First-principles data

compound & space group & functional & result & expt. \\
\hline
K$_{2}$NaScAs$_{2}$ & Ibam & r²SCAN+rVV10 & electron DOS effective mass 1.7 m_e; effective density of states at the conduction band edge at 300 K 5.5e+19 cm^-3; E$_{CB2}$ − E$_{CB1}$ 0.01 eV; effective mass of a hole (m*$_{h}$) 1.1 m_e; valence-band density-of-states effective mass 2.3 m_e; N$_{v}$ at 300 K 9e+19 cm^-3 & - \\
InRbCl₂F₂ & P4/mmm & r²SCAN+rVV10 & electron DOS effective mass 0.43 m_e; effective density of states at the conduction band edge at 300 K 7.1e+18 cm^-3; E$_{CB2}$ − E$_{CB1}$ 2.94 eV; effective mass of a hole (m*$_{h}$) 1.4 m_e; valence-band density-of-states effective mass 1.8 m_e; N$_{v}$ at 300 K 6e+19 cm^-3 & - \\
Ba6AsP3 & R3 & r²SCAN+rVV10 & electron DOS effective mass 0.30 m_e; effective density of states at the conduction band edge at 300 K 4.1e+18 cm^-3; E$_{CB2}$ − E$_{CB1}$ 1.01 eV; effective mass of a hole (m*$_{h}$) 2.1 m_e; valence-band density-of-states effective mass 6.8 m_e; N$_{v}$ at 300 K 4.5e+20 cm^-3 & - \\
SrW$_{2}$O$_{6}$ & C2/m & r²SCAN+U & electron DOS effective mass 5.2 m_e; effective density of states at the conduction band edge at 300 K 3e+20 cm^-3; gap to the next-higher conduction band in the same spin channel 0.37 eV; spin splitting between the conduction band edges 0.64 eV; effective mass of a hole (m*$_{h}$) 4.5 m_e; valence-band density-of-states effective mass 5.3 m_e & - \\
Rb$_{2}$CaCd$_{2}$Te$_{4}$ & C2/m & r²SCAN+rVV10 & electron DOS effective mass 0.47 m_e; effective density of states at the conduction band edge at 300 K 8.1e+18 cm^-3; E$_{CB2}$ − E$_{CB1}$ 0.18 eV; effective mass of a hole (m*$_{h}$) 0.72 m_e; valence-band density-of-states effective mass 1.4 m_e; N$_{v}$ at 300 K 4.1e+19 cm^-3 & - \\
C$_{20}$H$_{13}$ClO$_{3}$ & P-1 & r²SCAN+rVV10 & electron DOS effective mass 9.8 m_e; effective density of states at the conduction band edge at 300 K 7.7e+20 cm^-3; E$_{CB2}$ − E$_{CB1}$ 0.00 eV; effective mass of a hole (m*$_{h}$) 14 m_e; valence-band density-of-states effective mass 13 m_e; N$_{v}$ at 300 K 1.2e+21 cm^-3 & - \\
SnSe & I4/m & r²SCAN+rVV10 & electron DOS effective mass 1.9 m_e; effective density of states at the conduction band edge at 300 K 6.4e+19 cm^-3; E$_{CB2}$ − E$_{CB1}$ 0.52 eV; effective mass of a hole (m*$_{h}$) 0.53 m_e; valence-band density-of-states effective mass 0.81 m_e; N$_{v}$ at 300 K 1.8e+19 cm^-3 & SnSe (orthorhombic Pnma (layered, black-phosphorus-like)): hole mass = 0.2 m_e (Shubnikov-de Haas oscillations) \\
Sr$_{2}$NpSe$_{4}$ & Pbam & r²SCAN+rVV10 & electron DOS effective mass 13 m_e; effective density of states at the conduction band edge at 300 K 1.2e+21 cm^-3; gap to the next-higher conduction band in the same spin channel 0.00 eV; effective mass of a hole (m*$_{h}$) 3.5 m_e; valence-band density-of-states effective mass 3.3 m_e; N$_{v}$ at 300 K 1.5e+20 cm^-3 & - \\
NaUBr$_{5}$ & C2/c & r²SCAN+U & electron DOS effective mass 15 m_e; effective density of states at the conduction band edge at 300 K 1.4e+21 cm^-3; gap to the next-higher conduction band in the same spin channel 0.24 eV; valence-band density-of-states effective mass 16 m_e; N$_{v}$ at 300 K 1.6e+21 cm^-3; separation of the two highest valence bands in the VBM spin channel 0.02 eV & - \\
CuS$_{2}$O$_{6}$F$_{2}$ & P-1 & r²SCAN+rVV10 & electron DOS effective mass 25 m_e; effective density of states at the conduction band edge at 300 K 3.1e+21 cm^-3; gap to the next-higher conduction band in the same spin channel 4.03 eV; effective mass of a hole (m*$_{h}$) 11 m_e; intralayer hole effective mass 7.2 m_e; valence-band density-of-states effective mass 13 m_e & - \\
LiUI$_{6}$ & P-31m & r²SCAN+rVV10 & electron DOS effective mass 9.5 m_e; effective density of states at the conduction band edge at 300 K 7.4e+20 cm^-3; gap to the next-higher conduction band in the same spin channel 0.00 eV; effective mass of a hole (m*$_{h}$) 1.2 m_e; valence-band density-of-states effective mass 1.9 m_e; N$_{v}$ at 300 K 6.5e+19 cm^-3 & - \\
SrCrTeO$_{6}$ & P-31c & r²SCAN & electron DOS effective mass 19 m_e; effective density of states at the conduction band edge at 300 K 2.1e+21 cm^-3; gap to the next-higher conduction band in the same spin channel 0.00 eV; effective mass of a hole (m*$_{h}$) 12 m_e; valence-band density-of-states effective mass 9.6 m_e; N$_{v}$ at 300 K 7.5e+20 cm^-3 & - \\
Li3NbO4 & C2/m & r²SCAN & electron DOS effective mass 2.6 m_e; effective density of states at the conduction band edge at 300 K 1.1e+20 cm^-3; E$_{CB2}$ − E$_{CB1}$ 1.79 eV; effective mass of a hole (m*$_{h}$) 2.0 m_e; valence-band density-of-states effective mass 4.4 m_e; N$_{v}$ at 300 K 2.3e+20 cm^-3 & - \\
CoGeTeO$_{6}$ & P-31c & r²SCAN+U & electron DOS effective mass 0.35 m_e; effective density of states at the conduction band edge at 300 K 5.2e+18 cm^-3; gap to the next-higher conduction band in the same spin channel 1.12 eV; effective mass of a hole (m*$_{h}$) 7.8 m_e; valence-band density-of-states effective mass 13 m_e; N$_{v}$ at 300 K 1.2e+21 cm^-3 & - \\
Cs2Cu2HgCl6 & C2/m & r²SCAN+rVV10 & electron DOS effective mass 0.31 m_e; effective density of states at the conduction band edge at 300 K 4.3e+18 cm^-3; E$_{CB2}$ − E$_{CB1}$ 3.60 eV; effective mass of a hole (m*$_{h}$) 2.3 m_e; valence-band density-of-states effective mass 3.6 m_e; N$_{v}$ at 300 K 1.7e+20 cm^-3 & - \\
Cs$_{4}$PdP$_{2}$Se$_{8}$ & P2$_{1}$/c & r²SCAN+rVV10 & electron DOS effective mass 5.9 m_e; effective density of states at the conduction band edge at 300 K 3.6e+20 cm^-3; E$_{CB2}$ − E$_{CB1}$ 0.00 eV; effective mass of a hole (m*$_{h}$) 2.3 m_e; valence-band density-of-states effective mass 3.1 m_e; N$_{v}$ at 300 K 1.4e+20 cm^-3 & - \\
KTl$_{2}$NpBr$_{6}$ & P2$_{1}$/c & r²SCAN+rVV10 & electron DOS effective mass 13 m_e; effective density of states at the conduction band edge at 300 K 1.2e+21 cm^-3; gap to the next-higher conduction band in the same spin channel 0.00 eV; spin splitting between the conduction band edges 0.69 eV; valence-band density-of-states effective mass 17 m_e; N$_{v}$ at 300 K 1.8e+21 cm^-3 & - \\
Ag$_{6}$MgS$_{4}$ & P4$_{2}$/nmc & r²SCAN & electron DOS effective mass 0.26 m_e; effective density of states at the conduction band edge at 300 K 3.4e+18 cm^-3; E$_{CB2}$ − E$_{CB1}$ 1.22 eV; effective mass of a hole (m*$_{h}$) 0.93 m_e; valence-band density-of-states effective mass 1.6 m_e; N$_{v}$ at 300 K 4.9e+19 cm^-3 & - \\
KTmSe$_{2}$ & R-3m & r²SCAN+rVV10 & electron DOS effective mass 1.3 m_e; effective density of states at the conduction band edge at 300 K 3.9e+19 cm^-3; E$_{CB2}$ − E$_{CB1}$ 2.39 eV; effective mass of a hole (m*$_{h}$) 0.67 m_e; valence-band density-of-states effective mass 1.3 m_e; N$_{v}$ at 300 K 3.9e+19 cm^-3 & - \\
TlMgTiCl$_{6}$ & Cc & r²SCAN+U+rVV10 & electron DOS effective mass 4.6 m_e; effective density of states at the conduction band edge at 300 K 2.4e+20 cm^-3; gap to the next-higher conduction band in the same spin channel 0.00 eV; spin splitting between the conduction band edges 0.62 eV; effective mass of a hole (m*$_{h}$) 12 m_e; valence-band density-of-states effective mass 7.0 m_e & - \\
Ra$_{2}$LuPaO$_{6}$ & Fm-3m & r²SCAN & electron DOS effective mass 36 m_e; effective density of states at the conduction band edge at 300 K 5.3e+21 cm^-3; E$_{CB2}$ − E$_{CB1}$ 0.55 eV; effective mass of a hole (m*$_{h}$) 1.1 m_e; valence-band density-of-states effective mass 11 m_e; N$_{v}$ at 300 K 9e+20 cm^-3 & - \\
TiNbO$_{4}$ & I4$_{1}$md & r²SCAN+U & electron DOS effective mass 5.1 m_e; effective density of states at the conduction band edge at 300 K 2.9e+20 cm^-3; gap to the next-higher conduction band in the same spin channel 0.00 eV; effective mass of a hole (m*$_{h}$) 4.6 m_e; valence-band density-of-states effective mass 11 m_e; N$_{v}$ at 300 K 9.6e+20 cm^-3 & - \\
CoZr$_{6}$Br$_{15}$ & Im-3m & r²SCAN+rVV10 & electron DOS effective mass 3.2 m_e; effective density of states at the conduction band edge at 300 K 1.4e+20 cm^-3; E$_{CB2}$ − E$_{CB1}$ 0.00 eV; effective mass of a hole (m*$_{h}$) 0.96 m_e; valence-band density-of-states effective mass 1.8 m_e; N$_{v}$ at 300 K 6.2e+19 cm^-3 & - \\
LiAmCl4 & I41/a & r²SCAN & electron DOS effective mass 7.3 m_e; effective density of states at the conduction band edge at 300 K 5e+20 cm^-3; gap to the next-higher conduction band in the same spin channel 0.00 eV; spin splitting between the conduction band edges 2.68 eV; effective mass of a hole (m*$_{h}$) 6.8 m_e; valence-band density-of-states effective mass 6.6 m_e & - \\